PBEsol predicts that the (11-20) face of rhombohedral Hf2CoAuSn2 in R3m, No. 160 (4.4 Å thick film) has an E_vac − E_VBM of 4.20 eV.
rVV10 gives a 2D slab of hexagonal boron nitride in P-6m2, No. 187 (layer count 2) (remark: doubtful) an E_vac − E_VBM of 5.89 eV.
rev-vdW-DF2 predicts that the (010) surface of InScN2 in Cm (8.9 Å film) has an E_vac − E_VBM of 4.72 eV.
HSE06 gives a sheet of GeS an E_vac − E_VBM of 5.51 eV.
PBE+D3(BJ) gives the (100) face of theta-aluminum oxide (5.7 Å thick film) an E_vac − E_VBM of 6.93 eV.
In the lab, Sb2Se3 (orthorhombic, Pbnm setting, Pnma) shows an ionisation energy of 5.13 eV ((100) face, XPS valence band edge and secondary electron cut-off). HSE03 gives a 2D slab of orthorhombic antimony triselenide in Pnma, No. 62 (layer count 2) an E_vac − E_VBM of 5.25 eV.
LDA+SOC predicts that a thin (110)-oriented layer of mercuric selenide (≈9 Å thick, Se → Te substitution at the outermost Se sites) has an E_vac − E_VBM of 4.94 eV.
PBEsol predicts that a neutral selenium vacancy in a sheet of Al2SeS (36-atom simulation cell) (remark: doubtful) has an E_vac − E_VBM of 5.73 eV.
PBEsol predicts that the (11-20) face of rhombohedral CdZnS2 in R3m, No. 160 (8.0 Å thick film) has an E_vac − E_VBM of 6.07 eV.
HSE06@PBE predicts that a 2D slab of monoclinic SnPt2S2Se4 in C2, No. 5 (layer count 2) has an E_vac − E_VBM of 6.26 eV.
PBE+D3(BJ) predicts that the (001) face of clinopyroxene magnesium metagermanate in C2/c, No. 15 (5.1 Å thick film) has an E_vac − E_VBM of 6.43 eV.
PBEsol gives the (110) face of diamond cubic silicon (hydrogen-terminated film, 13.6 Å thick) an E_vac − E_VBM of 4.63 eV.
PBE+D3(BJ) gives a sheet of InGaSeTe in R3m (2 layers) (remark: doubtful) an E_vac − E_VBM of 4.84 eV.
HSE06@PBE gives the (100) face of monoclinic GeSiO4 in P21, No. 4 (13.2 Å thick film) an E_vac − E_VBM of 8.13 eV.
PBE+D3 gives a 2D slab of rhombohedral InGaSe2 in R3m, No. 160 (layer count 2) (remark: doubtful) an E_vac − E_VBM of 5.73 eV.
PBEsol predicts that the (0001) surface of GaInO3 in R-3 (18.8 Å film) has an E_vac − E_VBM of 6.24 eV.
Measurements on SiO2 (amorphous) find an ionisation energy of 9.4 eV. PBE gives the (0001) face of α-quartz silicon dioxide in P3221, No. 154 (9.1 Å thick film) an E_vac − E_VBM of 8.37 eV.
r2SCAN+D3(BJ) predicts that the (11-20) surface of KYS2 in R-3m (4.1 Å film) has an E_vac − E_VBM of 5.56 eV.
HSE06 predicts that the (010) face of monoclinic ScCu2InO4 in C2/m, No. 12 (8.1 Å thick film) has an E_vac − E_VBM of 4.95 eV.
PBE gives the (100) surface of InAlO3 in C2/m (12.8 Å film) an E_vac − E_VBM of 6.62 eV.
PBEsol gives the (010) face of monoclinic MgCdZn2Te4 in Cm, No. 8 (4.4 Å thick film) an E_vac − E_VBM of 5.50 eV.
PBE predicts that the (010) surface of InAlPAs in Pm (18.4 Å film) has an E_vac − E_VBM of 5.09 eV.
LDA gives a sheet of 1T-HfSe2 in P-3m1 (2 layers) an E_vac − E_VBM of 5.55 eV.
PBE+rVV10L predicts that the (010) face of orthorhombic Nb2AsP in Imm2, No. 44 (3.4 Å thick film) has an E_vac − E_VBM of 4.89 eV.
PBEsol+D3(BJ) predicts that a 2D slab of monoclinic germanium phosphide in C2/m, No. 12 (1L) has an E_vac − E_VBM of 5.61 eV.
PBE+D3 predicts that the (100) face of orthorhombic Al3P2As in Imm2, No. 44 (5.8 Å thick film) has an E_vac − E_VBM of 5.49 eV.
revPBE predicts that the (11-20) surface of GaAlBAs3 in P3m1 (9.6 Å film) has an E_vac − E_VBM of 4.89 eV.
PBEsol predicts that the (110) face of tetragonal HfTiSe4 in I41/amd, No. 141 (6.2 Å thick film) has an E_vac − E_VBM of 6.01 eV.
PBE+D3(BJ) predicts that a sheet of In2SeS in R3m (4 layers) (remark: doubtful) has an E_vac − E_VBM of 5.29 eV.
PBE+rVV10L predicts that a sheet of 3R-ZrCl2 in R3m (2 layers) has an E_vac − E_VBM of 3.98 eV.
PBE predicts that the (100) face of beta-AlGaO3 in C2/m, No. 12 (17.7 Å thick film) has an E_vac − E_VBM of 6.82 eV.
PBE predicts that the (010) face of orthorhombic InGa2P3 in Imm2, No. 44 (11.8 Å thick film) has an E_vac − E_VBM of 5.30 eV.